DFT results

[WC] ordered Cd0.25Zn0.75S (P3m1): B_0 = 83 GPa
[DFT-PBEsol] ordered Sc0.5Ga0.25Al0.25N (P4/mmm): B_0 = 217 GPa
[SevenNet-l3i5 (machine-learned potential)] CsBiZr2O6 (P4/mmm): B_0 = 145 GPa
[DFT-PBE] fcc Cu: B_0 = 142 GPa [measured: bulk modulus = 137.8 GPa]
[DFT (LDA)] Ga3As2Sb (I-4m2): B_0 = 66 GPa
[PET-MAD-S 1.6 (machine-learned potential)] Hg3NF3 (Pm-3m): B_0 = 95 GPa
[BLYP] stishovite (SiO2) (P42/mnm): B_0 = 247 GPa [measured: bulk modulus = 316 GPa (stishovite, adiabatic)]
[MS2] rock-salt PbTe: B_0 = 44 GPa [measured: bulk modulus = 38.9 GPa (6-coordinated)]
[PET-MAD-S 1.6 (machine-learned potential)] In4N3F3 (C2): B_0 = 130 GPa
[PET-OMat-S (machine-learned potential)] ZrPbSi3Ge5 (P1): B_0 = 54 GPa
[GFN1-xTB (tight binding)] rock-salt TiN (Fm-3m): B_0 = 238 GPa [measured: bulk modulus = 288 GPa (rock salt (B1))]
[MACE-MPA-0 (machine-learned potential)] Sn3STe2 (I4/mmm): B_0 = 41 GPa
[PET-OMat-S (machine-learned potential)] IrCo2Ni (Pmm2): B_0 = 188 GPa
[EAM (force field)] PdFe2 (C2/c): B_0 = 158 GPa
[rev-vdW-DF2] HfTe2 (P-3m1): B_0 = 28 GPa
[GFN1-xTB (tight binding)] ordered In0.8Al0.2P0.8As0.2 (Imm2): B_0 = 66 GPa
[PET-MAD-S 1.6 (machine-learned potential)] GaAl2NAs2 (P3m1): B_0 = 90 GPa
[DFT-PBEsol] Na2GeO2 (P212121): B_0 = 41 GPa
[PET-OMat-S (machine-learned potential)] NiBe3 (Pm-3m): B_0 = 166 GPa
[PBE+D3] InBNP (P3m1): B_0 = 131 GPa
[PET-MAD-S 1.6 (machine-learned potential)] LiInTaP3 (Ama2) (remark: doubtful: it relaxed to a cell whose proportions differ from the given one's by over 8%): B_0 = 46 GPa
[SevenNet-0 (machine-learned potential)] LaAs (P63/mmc), NiAs-type starting geometry: B_0 = 59 GPa [measured: LaAs (Fm-3m): bulk modulus = 92 GPa]
[SevenNet-0+D3(BJ) (machine-learned potential)] SrCaZr2O6 (Cmmm): B_0 = 152 GPa
[WC] PbSe (Fm-3m), at 4 GPa: B_0 = 74 GPa [measured: PbSe (rock salt, Fm-3m): bulk modulus = 47.9 GPa (298 K, high-pressure neutron powder diffraction)]